Computed values

According to GGA-PBE, Pb2CaPSb [P3m1, No. 156] has a wavenumber of the lowest-lying optical phonon at the Brillouin zone centre (negative if imaginary) of 35.32 1/cm.
According to MACE-MPA-0 (machine-learned potential), Ni2Ir2GeSi [P-6m2, No. 187] has a wavenumber of the lowest-lying optical phonon at the Brillouin zone centre (negative if imaginary) of -97.65 1/cm.
According to PW91, NaLiC2 [Imm2] (+3% biaxial strain in the (010) plane) has a wavenumber of the lowest-lying optical phonon at the Brillouin zone centre (negative if imaginary) of 175.7 1/cm.
At the GGA-PBEsol level, Ge5Si9 [R3m] shows a wavenumber of the lowest-lying optical phonon at the Brillouin zone centre (negative if imaginary) of 46.06 1/cm.
According to PBE+D3(BJ), rhombohedral SbI3 [R-3, No. 148] has a wavenumber of the lowest-lying optical phonon at the Brillouin zone centre (negative if imaginary) of 36.08 1/cm, a mean high-frequency relative permittivity of 7.599, a zero-frequency electronic refractive index (directional average) of 2.757 and a signed birefringence (nε − nω) of -0.337. In the lab, SbI3 (R-3) shows an electronic permittivity of 4.4 (along c), a refractive index of 2.78 (at 589 nm, 298 K) and a size of the birefringence of 0.46 (single crystal, at 700 nm, 295 K, uniaxial negative).
At the DFT-LDA level, AlGaNAs [P3m1, No. 156] (remark: doubtful: differences from other cells or methods may come from unequal k-meshes, smearings or other settings) shows a wavenumber of the lowest-lying optical phonon at the Brillouin zone centre (negative if imaginary) of 92.03 1/cm.
At the GGA-PBEsol level, SnSi5 [P3m1, No. 156] shows a wavenumber of the lowest-lying optical phonon at the Brillouin zone centre (negative if imaginary) of 65.96 1/cm.
According to SevenNet-l3i5 (machine-learned potential), BaNCOCl [P21/m] has a wavenumber of the lowest-lying optical phonon at the Brillouin zone centre (negative if imaginary) of 49.97 1/cm.
According to GGA-PBEsol, InBN2 [R3m, No. 160] has a wavenumber of the lowest-lying optical phonon at the Brillouin zone centre (negative if imaginary) of 159.4 1/cm.
According to SevenNet-0 (machine-learned potential), AlInCu [F-43m, No. 216] (with the lattice vectors of AuInAl) has a wavenumber of the lowest-lying optical phonon at the Brillouin zone centre (negative if imaginary) of 115.6 1/cm.
At the GGA-PBE level, CoSnPF [P4/mmm, No. 123] shows a wavenumber of the lowest-lying optical phonon at the Brillouin zone centre (negative if imaginary) of -119.9 1/cm.
At the PET-OMat-S (machine-learned potential) level, Mg3Zr [Pm-3m, No. 221] shows a wavenumber of the lowest-lying optical phonon at the Brillouin zone centre (negative if imaginary) of 178.3 1/cm.